Calculated properties

Formula & Space group & Case & Method & Remark & Result & experiment \\
\hline
Ag$_{2}$CuAuGa$_{8}$ & I4/mmm & - & vdW-DF-cx & - & density of states within about 0.4 eV of the Fermi energy 0.308 states/eV per atom & - \\
Zr$_{3}$CuAu$_{2}$Ga$_{3}$Sn$_{3}$ & P-1 & - & WC & - & density of states within about 0.4 eV of the Fermi energy 0.420 states/eV per atom & - \\
ordered Hf$_{0.5}$Zr$_{0.5}$V$_{5}$ & C2/m & -0.8% biaxial strain in the (001) plane & r2SCAN & - & density of states within about 0.4 eV of the Fermi energy 1.566 states/eV per atom; strain energy E$_{s}$ 0.969 meV atom⁻¹; average of the two in-plane principal stresses (tension taken as positive) -1.084 GPa & - \\
CoNiAs & P4/nmm & - & r2SCAN & doubtful: the average over energy may be far from the value at the Fermi level itself, and can even change the other way & density of states within about 0.4 eV of the Fermi energy 0.522 states/eV per atom & - \\
Mn$_{2}$FeCo$_{3}$Si$_{6}$ & C2/m & - & HSE06 & - & density of states within about 0.4 eV of the Fermi energy 0.156 states/eV per atom; frequency of the highest optical mode at Γ in the computed cell 425.3 cm^-1 & - \\
TaNbWMo & I4/mmm & - & PBEsol & - & density of states within about 0.4 eV of the Fermi energy 0.697 states/eV per atom; Hill shear modulus 90.86 GPa; Hill-averaged Young's modulus 243.0 GPa; frequency of the highest optical mode at Γ in the computed cell 249.7 cm^-1; excess enthalpy over a mechanical mixture of P4/mmm Ta$_{2}$WMo and P4/mmm Nb$_{2}$WMo -0.604 meV atom⁻¹; Hill-averaged Poisson ratio 0.337 & TaNbWMo (alloy, Im-3m): Young's modulus 220 GPa (296 K, static compression test) \\
HfTa$_{2}$W$_{3}$C$_{6}$ & P4mm & on the lattice of HfTa2Nb3C6 & SCAN+rVV10 & - & density of states within about 0.4 eV of the Fermi energy 0.401 states/eV per atom & - \\
Pd4Ag4AlGa & Cmmm & - & PBEsol & - & density of states within about 0.4 eV of the Fermi energy 0.274 states/eV per atom; Hill shear modulus 51.93 GPa; Hill-averaged Young's modulus 139.5 GPa; frequency of the highest optical mode at Γ in the computed cell 306.4 cm^-1; excess enthalpy over a mechanical mixture of I4/mmm Pd$_{2}$Ag$_{2}$Al and I4/mmm Pd$_{2}$Ag$_{2}$Ga -0.818 meV atom⁻¹; Hill-averaged Poisson ratio 0.343 & - \\
Ge4S3Se3Te2 & P3m1 & - & LDA & - & density of states within about 0.4 eV of the Fermi energy 0.491 states/eV per atom & - \\
As$_{2}$SO & P-1 & - & r2SCAN+D3(BJ) & - & density of states within about 0.4 eV of the Fermi energy 0.095 states/eV per atom; Hill shear modulus 13.89 GPa; Hill-averaged Young's modulus 34.20 GPa; frequency of the highest optical mode at Γ in the computed cell 629.0 cm^-1; Hill-averaged Poisson ratio 0.231 & - \\
V$_{2}$Zn$_{3}$ & P-1 & - & r2SCAN & - & density of states within about 0.4 eV of the Fermi energy 0.512 states/eV per atom; degree of spin polarisation around E$_{F}$ -13.21 %; largest local spin magnetic moment μ$_{spin}$ 0.520 μ_B & - \\
Ta$_{2}$NbN$_{3}$ & P-62c & - & PBEsol & - & density of states within about 0.4 eV of the Fermi energy 0.116 states/eV per atom; Hill shear modulus 190.5 GPa; Hill-averaged Young's modulus 476.8 GPa; elastic tensor component C$_{11}$ 545.5 GPa; elastic tensor component C$_{12}$ 221.5 GPa; elastic tensor component C$_{13}$ 164.4 GPa & - \\
Sr$_{3}$Cu$_{2}$O$_{5}$ & Immm & - & r2SCAN-L & - & density of states within about 0.4 eV of the Fermi energy 0.199 states/eV per atom & - \\
MnZn$_{12}$ & Im-3 & - & HSE06 & - & density of states within about 0.4 eV of the Fermi energy 0.302 states/eV per atom; degree of spin polarisation around E$_{F}$ -4.69 %; largest local spin magnetic moment μ$_{spin}$ 4.179 μ_B & - \\
AuZn & Pmma & - & HSE06 & doubtful & density of states within about 0.4 eV of the Fermi energy 0.200 states/eV per atom; frequency of the highest optical mode at Γ in the computed cell 168.7 cm^-1 & - \\
Ta2RhAu3 & Pm & - & r2SCAN & - & density of states within about 0.4 eV of the Fermi energy 0.636 states/eV per atom; frequency of the highest optical mode at Γ in the computed cell 186.1 cm^-1; excess enthalpy over a mechanical mixture of Cmcm TaRh$_{2}$ and Cmcm TaAu$_{2}$ 30.73 meV atom⁻¹ & - \\
Mn$_{6}$MoW$_{2}$ & Fmmm & - & r2SCAN & doubtful & density of states within about 0.4 eV of the Fermi energy 0.813 states/eV per atom; degree of spin polarisation around E$_{F}$ -38.18 %; frequency of the highest optical mode at Γ in the computed cell 284.1 cm^-1; largest local spin magnetic moment μ$_{spin}$ 3.175 μ_B & - \\
Y$_{3}$Lu$_{5}$O$_{4}$ & C2 & - & HSE06 & - & density of states within about 0.4 eV of the Fermi energy 0.379 states/eV per atom & - \\
Mg$_{3}$Mn$_{2}$HgSe$_{6}$ & P3m1 & on the lattice of Mg3Mn2HgS6 & PBEsol & - & density of states within about 0.4 eV of the Fermi energy 0.181 states/eV per atom; degree of spin polarisation around E$_{F}$ -56.70 %; largest local spin magnetic moment μ$_{spin}$ 4.151 μ_B & - \\
Nb6Cd3Ag & Amm2 & - & PBEsol & - & density of states within about 0.4 eV of the Fermi energy 0.641 states/eV per atom; Hill shear modulus 50.41 GPa; Hill-averaged Young's modulus 133.9 GPa; frequency of the highest optical mode at Γ in the computed cell 239.0 cm^-1; Hill-averaged Poisson ratio 0.328; polycrystalline P-wave velocity 4.645 km s⁻¹ & - \\
HfMo$_{2}$PtS$_{8}$ & C2/m & - & LDA & - & density of states within about 0.4 eV of the Fermi energy 0.509 states/eV per atom & - \\
HfRh$_{3}$ & R-3m & - & r2SCAN+SOC & - & density of states within about 0.4 eV of the Fermi energy 0.848 states/eV per atom & - \\
Ni3PdIn4 & Im-3m & - & LDA & - & density of states within about 0.4 eV of the Fermi energy 0.433 states/eV per atom; excess enthalpy over a mechanical mixture of Pm-3m PdIn and Pm-3m NiIn 25.06 meV atom⁻¹ & - \\
ScTiCo$_{2}$ & I4/mmm & - & rev-vdW-DF2 & - & density of states within about 0.4 eV of the Fermi energy 0.804 states/eV per atom; degree of spin polarisation around E$_{F}$ 14.43 %; largest local spin magnetic moment μ$_{spin}$ 0.708 μ_B & - \\
Au2MnGeSe4 & I-42m & - & r2SCAN & - & density of states within about 0.4 eV of the Fermi energy 0.128 states/eV per atom; degree of spin polarisation around E$_{F}$ 33.41 %; frequency of the highest optical mode at Γ in the computed cell 246.3 cm^-1; largest local spin magnetic moment μ$_{spin}$ 4.430 μ_B & - \\
Ba$_{2}$NiPt$_{2}$ & P-3m1 & - & rMS-RPBEl & - & density of states within about 0.4 eV of the Fermi energy 0.789 states/eV per atom; excess enthalpy over a mechanical mixture of P-3m1 Ba$_{2}$Ni$_{3}$ and P-3m1 Ba$_{2}$Pt$_{3}$ -41.07 meV atom⁻¹ & - \\
AgPSe & Pnma & - & optB86b-vdW & - & density of states within about 0.4 eV of the Fermi energy 0.139 states/eV per atom & - \\
MoCu2 & Cmcm & on the lattice of TiCu2 & optPBE-vdW & - & density of states within about 0.4 eV of the Fermi energy 0.867 states/eV per atom & - \\
Ti$_{4}$MoWC$_{4}$ & Pm & - & optB88-vdW & - & density of states within about 0.4 eV of the Fermi energy 0.447 states/eV per atom & - \\
Ga$_{7}$AlN$_{5}$As$_{3}$ & P3m1 & -3% biaxial strain in the (0001) plane & LDA & - & density of states within about 0.4 eV of the Fermi energy 0.115 states/eV per atom & - \\
TiMo$_{2}$Ga$_{9}$ & Fmmm & - & HSEsol & - & density of states within about 0.4 eV of the Fermi energy 0.282 states/eV per atom & - \\
Sc$_{4}$HfTiIr$_{6}$ & C2/m & - & r2SCAN+SOC & - & density of states within about 0.4 eV of the Fermi energy 0.446 states/eV per atom & - \\